According to r²SCAN+rVV10, RbBiCdTe3 (space group Cmcm, orthorhombic) has a mean atomic volume of 35.7 Å3/atom.
At the DFT (PBE) level, Cs2BaEuCl6 (space group R3, rhombohedral) shows a mean atomic volume of 39.0 Å3/atom.
At the r²SCAN+rVV10 level, Ca2YI6 (space group P2/m) shows a mean atomic volume of 39.3 Å3/atom.
According to hybrid DFT (HSE06), Lu2BeB2O7 (space group P-42_1m, tetragonal) has a mean atomic volume of 9.3 Å3/atom.
At the DFT (r2SCAN) level, RbNiO3 (space group P6_3/mmc, hexagonal) shows a mean atomic volume of 15.0 Å3/atom.
At the DFT (r2SCAN) level, PMW (space group C2/m, monoclinic) shows a mean atomic volume of 12.7 Å3/atom. In experiments on Pb2MgWO6 (Pnma), the volume is 12.88 Å³/atom (diffraction).
At the hybrid DFT (HSE06) level, La4N2S3 (space group Pnnm, orthorhombic) shows a mean atomic volume of 23.9 Å3/atom.
At the DFT (r2SCAN) level, K3OCl (space group Cmcm, orthorhombic) shows a mean atomic volume of 26.3 Å3/atom.
According to optB86b-vdW, ordered NbSe1.5S0.5 (space group R3m, rhombohedral) has a mean atomic volume of 21.1 Å3/atom.
According to DFT (r2SCAN), dicopper chloride trihydroxide (space group C2/m, monoclinic) has a mean atomic volume of 10.5 Å3/atom. As measured, Cu2(OH)3Cl (P21/c) has a volume of 10.57 Å³/atom (diffraction).
According to DFT (r2SCAN), YPtGa2 (space group Cmcm, orthorhombic) has a mean atomic volume of 18.3 Å3/atom.
At the DFT (r2SCAN) level, Cs4PdSn4 (space group P3, trigonal) shows a mean atomic volume of 45.2 Å3/atom.
At the DFT (r2SCAN) level, NaBiSI2 (space group Cmcm, orthorhombic) shows a mean atomic volume of 32.5 Å3/atom.
At the DFT (r2SCAN) level, Tl2Ca8O9 (space group R-3m, rhombohedral) shows a mean atomic volume of 15.3 Å3/atom.
At the r²SCAN+rVV10 level, Li4Cr2TcO7 (space group P1) shows a mean atomic volume of 8.6 Å3/atom.
At the r²SCAN+rVV10 level, RbLu2ScO5 (space group R3m, rhombohedral) shows a mean atomic volume of 13.9 Å3/atom.
At the r²SCAN+rVV10 level, Li2CuInAs2 (space group I-42d, tetragonal) shows a mean atomic volume of 18.1 Å3/atom.
At the DFT (r2SCAN) level, BaMg2CdPb2 (space group Amm2, orthorhombic) shows a mean atomic volume of 31.3 Å3/atom.
At the r²SCAN+rVV10 level, cadmium selenochromite spinel shows a mean atomic volume of 22.2 Å3/atom. Experimentally, it has a volume of 22.07 Å³/atom (diffraction).
According to hybrid DFT (HSE06), NaLi7F8 (space group Fm-3m) has a mean atomic volume of 8.7 Å3/atom.
According to DFT (r2SCAN), Ag7O8(O2) (space group R-3m, rhombohedral) has a mean atomic volume of 14.1 Å3/atom.
According to r²SCANh, YAP (yttrium monoaluminate) has a mean atomic volume of 10.1 Å3/atom. Experimentally, YAlO3 (P63/mmc) has a volume of 12.34 Å³/atom (diffraction).
At the r²SCAN+U level, Ni2FeSbO6 (space group R3, rhombohedral) shows a mean atomic volume of 10.5 Å3/atom.
At the HSEsol level, Hg2WSe2 (space group R3m, rhombohedral) shows a mean atomic volume of 22.5 Å3/atom.
At the DFT (PBE) level, Pb3(PO4)2 (space group C2) shows a mean atomic volume of 15.6 Å3/atom. When Pb3(PO4)2 (C2/c) is measured, the volume is 13.91 Å³/atom (298 K, diffraction).
At the DFT (PBE) level, Li2EuAu2 (space group P-3m1, trigonal) shows a mean atomic volume of 23.6 Å3/atom.
According to DFT (PBE), NiMnSb2O6 (space group P21/c) has a mean atomic volume of 12.2 Å3/atom.
According to DFT (r2SCAN), W2NiP3 (space group C2/m, monoclinic) has a mean atomic volume of 14.0 Å3/atom.
At the r²SCAN+D4 level, phosphorus(V) chloride (space group Pbcm, orthorhombic) shows a mean atomic volume of 26.8 Å3/atom.
At the DFT (r2SCAN) level, TiVNi2Si2 (space group Pmn21) shows a mean atomic volume of 12.5 Å3/atom.
At the DFT (r2SCAN) level, KCo3O6 (space group P-31m) shows a mean atomic volume of 12.9 Å3/atom.
According to DFT (PBE), HfAu (space group P4/nmm, tetragonal) has a mean atomic volume of 19.7 Å3/atom.